Simulation summary

## zinc-blende BP [F-43m]
MACE-MPA-0+D3(BJ) (machine-learned potential) results
mean atomic volume: 11 Å³ per atom
experimental value: volume 11.77 Å³/atom (diffraction)

## BaPbO2 [P4/mmm, #123]
PBE results
mean atomic volume: 20 Å³ per atom

## 2H-ScCuO2 [P6_3/mmc, #194], -1.2% equibiaxial strain in (10-10)
PBEsol results
mean atomic volume: 12 Å³ per atom
experimental value: unstrained ScCuO2 (P63/mmc): volume 12.78 Å³/atom (200 K, diffraction)

## KCu2VSe4 [Ama2, #40], -1% equibiaxial strain in (100)
MACE-MPA-0 (machine-learned potential) results
mean atomic volume: 26 Å³ per atom
experimental value: unstrained KCu2VSe4 (Ama2): volume 24.37 Å³/atom (293 K, diffraction)

## ScInGa2S6 [P-3m1, #164]
PBE results
mean atomic volume: 21 Å³ per atom

## Sc4InN5 [R-3m, #166], -0.8% equibiaxial strain in (0001)
PBE results
mean atomic volume: 12 Å³ per atom

## plumbous bromide (PbBr2) [R-3m, #166]
r2SCAN+rVV10 results
mean atomic volume: 35 Å³ per atom
experimental value: PbBr2 (Pnma): volume 30.34 Å³/atom (diffraction)

## HfSeS [P-3m1], +3% biaxial strain in the (0001) plane
r2SCAN+rVV10 results
mean atomic volume: 25 Å³ per atom